First-principles data

antifluorite dilithium oxide, Na atom occupying a Li lattice site (Na_Li), 1 of 16 replaced | HSE06@PBE | calculated widest gap in the density of states around EF 6.584 eV | calculated energy gap between occupied and unoccupied states 6.584 eV [expt.: undoped Li2O (Fm-3m): optical gap = 6.6 eV (optical absorption)]
CSnTeZn in R3m | PBEsol | DOS near EF (about ±0.2 eV) 0.123 states/eV per atom
TiNbAlC in P-6m2 | MACE-MPA-0 (machine-learned potential) | lowest zone-center optical phonon frequency (negative if imaginary) 78.70 cm^-1
(10-10) 2H-gallium monophosphide surface, slab thickness = 10.0 Å | rSCAN | electron affinity χ 3.84 eV [expt.: GaP (F-43m): electron affinity = 4 eV (300 K)]
Cs2Pt3S4 in Fmmm | PET-MAD-S 1.6 (machine-learned potential) | polycrystalline shear modulus in the Voigt-Reuss-Hill approximation 10.95 GPa | VRH-averaged elastic modulus E 28.97 GPa | Voigt-Reuss-Hill Poisson ratio ν_VRH 0.323 | longitudinal wave velocity of the polycrystalline aggregate 2.527 km s⁻¹ | vt (polycrystal) 1.292 km s⁻¹ | ΘD (elastic) 142.7 K
eta2-AlCu, Zn atom occupying a Cu lattice site (Zn_Cu) (site 2 of 3), 10% Zn doping | r2SCAN | DOS near EF (about ±0.4 eV) 0.208 states/eV per atom
(001) NbSi6Ta2 surface in C222, slab thickness = 6.6 Å | r2SCAN | E_vac − EF 4.23 eV
CrSi2V5 in P-4m2 | SevenNet-0 (machine-learned potential) | volume per atom 12.8 Å³ per atom
alpha-tin(II) oxide in P4/nmm, In atom occupying a Sn lattice site (In_Sn), 6.25% In doping | r²SCAN+D3(BJ) | cell parameter a 3.779 Å | unit cell dimension c 4.740 Å | mean distance between the dopant and its 4 nearest neighbours 2.324 Å | change in average atomic volume -1.783 %
(101) ordered Mg0.5Zn0.5O surface in I41/amd, slab thickness = 7.7 Å | PBE | nearest-neighbor distance averaged over all atoms 2.034 Å | geometric slab thickness excluding atomic radii 6.623 Å | smallest interatomic separation 1.991 Å
layered Li2MnO3 in C2/m, neutral missing Li atom (v_Li) (site 1 of 3), 36-atom cell, μi = μi(pure element) | LDA | formation energy 4.27 eV
HfGeO4 (hafnium germanate) in Cmmm, neutral missing Ge atom (v_Ge), 24-atom cell, μi = μi(pure element) | MACE-MPA-0+D3(BJ) (machine-learned potential) | formation energy 10.72 eV
K2NbO6Ta in Amm2, neutral missing O atom (v_O) (site 3 of 5), 30-atom cell, μi = μi(pure element) | rVV10 (remark: doubtful: it includes the strain energy of another functional's geometry) | formation energy 6.03 eV
Ge4S7Se in R3m, neutral Ge vacancy (next to 6 S), 24-atom cell | PBE+D3(BJ) (remark: doubtful: the moment doesn't fit the electron count, so bands are partly filled on this k-mesh) | M_tot per cell 1.859 μ_B | max. atomic spin moment ms 0.286 μ_B
(100) CoPtSi2 surface in Pmn21, slab thickness = 5.1 Å | PW91 (remark: doubtful: it includes the strain energy of another functional's geometry) | specific surface energy 1.97 J/m²
CdI2-type hafnium(IV) selenide, two-dimensional crystal, layer number N = 1 | PBE | ionisation energy 5.75 eV